First-principles data

Within WC, a Pt-for-Ir substitution in magnesium iridium phosphide (MgIrP) in P2_1/c (with 12.5% platinum) is found to have an average DOS within approximately ±0.4 eV of the Fermi level of 0.232 states/eV per atom.
Within MACE-MPA-0 (machine-learned potential), a neutral La antisite on the Rh site in LaRhSiN in P4/nmm (32-atom cell, chemical potentials of the pure elements) is found to have a defect formation enthalpy ΔHf of 4.75 eV.
A Br-for-S substitution (site 2 of 4) in Hf4S4SeTe3 in P3m1 (substituted fraction x = 1/12) was studied in HSE06+D3(BJ), where its ΔE_sub equals 0.57 eV.
A Na-for-Sr substitution in Sr-Zn-Al compound Sr2Zn7Al in C222 (substituted fraction x = 1/6) was studied in GGA-PBEsol, where its ΔE_sub equals 1.45 eV.
Within r²SCAN+SOC, the (101) surface of NbSiSb in P4/nmm (9.9 Å film) is found to have a work function φ of 4.78 eV.
In experiments on bulk GeO2 (rutile, P42/mnm), the band gap is 4.68 eV (10 K, optical absorption). cristobalite-type GeO2(100) surface in P4_12_12 (7.5-Å-thick slab) was studied in HSE, where its calculated band gap equals 4.98 eV.
Within r²SCAN, a Mg-for-Co substitution in cobalt zirconium silicide (Co2ZrSi2) in I4/mmm (substituted fraction x = 1/10) is found to have a ΔE_sub of 2.25 eV.
MnBi2Se4 in I41/amd was studied in GGA-PBEsol, where its a equals 8.206 angstrom and its c-axis lattice parameter equals 11.61 angstrom.
Within OFR2, a Zr-for-Ta substitution in Ta-W compound TaW7 in Pm-3 (substituted fraction x = 1/8) (remark: doubtful) is found to have an average DOS within approximately ±0.4 eV of the Fermi level of 0.522 states/eV per atom.
Within HSE, a (10-10)-oriented surface of Ag-Al compound Ag5Al in P-62m (17.1-Å-thick slab) is found to have an average DOS within approximately ±0.2 eV of the Fermi level of 0.240 states/eV per atom.
Within WC, Ba2SnSiS6 in C2 is found to have a calculated band gap of 1.95 eV.
Within HISS, a Zn-for-Co substitution in Co-Al compound Co2Al3 in I4/mmm (substituted fraction x = 1/10) is found to have an average DOS within approximately ±0.4 eV of the Fermi level of 0.100 states/eV per atom, an electron spin polarization in an energy window around EF of 56.77 %, a total spin moment ms of the cell of 8.002 Bohr magnetons and a maximum local spin moment of 1.417 Bohr magnetons.
Within PBE0@PBE, Al3PAs2 in Imm2 is found to have a calculated direct band gap of 2.915 eV.
S substituting for Te (next to 6 Bi) in SnGeBi2Te5 in R3m (1 in 20) was studied in HSE (remark: doubtful: it includes the strain energy of another functional's geometry), where its ΔE_sub equals 0.01 eV.
Within r²SCAN, a neutral Ru-on-Zr antisite in Zr2RuGa3 in P63/mmc (36-atom cell) is found to have an average DOS within approximately ±0.4 eV of the Fermi level of 0.534 states/eV per atom.
Te substituting for Sb in GaAl3Sb4 in I-42m (1 in 20) was studied in r²SCAN, where its a equals 6.184 angstrom, its c-axis lattice parameter equals 12.36 angstrom, its average distance from the dopant site to its 4 nearest neighbors equals 2.768 angstrom and its ΔV_atom/V_atom equals 0.783 %.
A neutral Ta monovacancy (next to 2 As and 4 P) in Ta2Nb4As3P3 in Imm2 (calculated in a cell of 48 atoms) was studied in HSE, where its average DOS within approximately ±0.4 eV of the Fermi level equals 0.256 states/eV per atom.
Within r²SCAN, a Ga-for-Al substitution in chromium aluminum carbide (Cr2AlC) in R-3m (substituted fraction x = 1/7) is found to have an average DOS within approximately ±0.4 eV of the Fermi level of 0.632 states/eV per atom, an electron spin polarization in an energy window around EF of -17.05 %, a total spin moment ms of the cell of 12.49 Bohr magnetons and a maximum local spin moment of 1.323 Bohr magnetons.
The (110) surface of MgFe4Rh5 in P4/mmm (6.3 Å film) was studied in LDA (remark: doubtful: it includes the strain energy of another functional's geometry), where its surface energy σ equals 2.50 J m-2.
Within r²SCAN, titanium aluminum oxide (Ti3AlO) in Cmcm is found to have an E_form of -1.40 eV atom⁻¹.
ordered In0.2Ga0.8P(11-20) surface in R3m (7.8-Å-thick slab) was studied in HSE, where its electron affinity χ equals 3.84 eV.
Within HSE, a Zr-for-La substitution in NaLaFeWO6 in P2_1 (substituted fraction x = 1/4) is found to have an average DOS within approximately ±0.4 eV of the Fermi level of 0.001 states/eV per atom, a total spin moment ms of the cell of 15 Bohr magnetons and a maximum local spin moment of 3.604 Bohr magnetons.
The (010) surface of Ga2AlP3 in Cc (11.6 Å film) was studied in TASK, where its VBM depth below vacuum equals 5.76 eV.
A neutral Ba monovacancy in barium copper bismuth arsenide (BaCuBiAs) in P4/nmm (32-atom cell, chemical potentials of the pure elements) was studied in HSE (remark: doubtful: it includes the strain energy of another functional's geometry), where its defect formation enthalpy ΔHf equals 4.14 eV.
Within r²SCAN, a (110)-oriented surface of Ti-V-Ir compound Ti2V2Ir in I4/mmm (4.3-Å-thick slab) is found to have a work function φ of 4.32 eV.
Sc6GeTe5 in C2/m was studied in HSEsol, where its calculated band gap equals 0.00 eV.
In experiments on WSi2 (I4/mmm), the shear modulus is 204 GPa and the Young's modulus is 468 GPa. Within GGA-PBEsol, C40 WSi2 is found to have a G_VRH of 157.4 GPa, an E_Hill of 386.1 GPa, an elastic stiffness constant C11 of 452.7 GPa, an elastic stiffness constant C12 of 87.51 GPa, an elastic stiffness constant C13 of 149.1 GPa and an elastic stiffness constant C33 of 441.0 GPa.
Within GGA-PBEsol, a (100)-oriented surface of Ta-Fe-Co compound Ta4FeCo in I422 (9.0-Å-thick slab) is found to have an average DOS within approximately ±0.2 eV of the Fermi level of 1.206 states/eV per atom.
Within SevenNet-l3i5 (machine-learned potential), a Zn-for-Ga substitution (site 1 of 2) in Mn-Ru-Fe-Ga compound MnRu4FeGa2 in P4/mmm (substituted fraction x = 1/8) is found to have a ΔE_sub of 0.82 eV.
A neutral H interstitial in CuIrGeS4 in Imma (28-atom cell) was studied in r²SCAN, where its maximum host-atom displacement Δr_max equals 0.207 angstrom.
Within LDA, Ag2Ga2SSe3 in C2 is found to have an E_form of -0.44 eV atom⁻¹.
Mg2BrI3 in Pm was studied in PET-MAD-S 1.6+D3(BJ) (machine-learned potential) (remark: without LO-TO splitting), where its maximum zone-center phonon frequency (no LO-TO splitting) equals 275 cm^-1.